DFT results

| formula | space group | method | result | experiment |
|---|---|---|---|---|
| B2O3 | Fdd2 | DFT-HSE06 | computed minimum direct band gap 7.95 eV; density ρ 1.75 g/cm³; energy relative to competing phases 21 meV atom⁻¹ | B2O3 (amorphous, vitreous): density 1.81 g/cm³ |
| CdZnGe2As4 | I-4 | DFT-HSE06 | computed minimum direct band gap 0.68 eV; density ρ 5.38 g/cm³; energy relative to competing phases 9 meV atom⁻¹ | - |
| Ca4MgS5 | I4/m | DFT-HSE06 | computed minimum direct band gap 4.09 eV | - |
| MgBe2S3 | P3m1 | DFT-HSE06 | computed minimum direct band gap 4.69 eV; density ρ 2.27 g/cm³ | - |
| CdZnSe2 | P-4m2 | DFT-HSE06 | computed minimum direct band gap 1.77 eV; computed Eg (with SOC) 1.63 eV; density ρ 5.38 g/cm³; energy relative to competing phases 14 meV atom⁻¹ | CdZnSe2 (alloy, F-43m): band gap 2.1 eV (experimental value quoted from Adachi's 2009 compilation) |
| Ag9MgAl7Se16 | P-43n | DFT-HSE06 | computed minimum direct band gap 1.70 eV | - |
| Tl4SiS4 | Cc | HSEsol | computed minimum direct band gap 2.76 eV; computed Eg (with SOC) 2.17 eV; density ρ 6.59 g/cm³; energy relative to competing phases -24 meV atom⁻¹ | Tl4SiS4 (monoclinic): density 6.59 g/cm³ (calculated from lattice parameters, X-ray); Tl4SiS4 (phase not stated): band gap 2.2 eV |
| Li2Ag3ReO6 | C2/m | DFT-HSE06 | computed minimum direct band gap 1.49 eV; computed Eg (with SOC) 1.47 eV; density ρ 6.93 g/cm³; energy relative to competing phases 79 meV atom⁻¹ | - |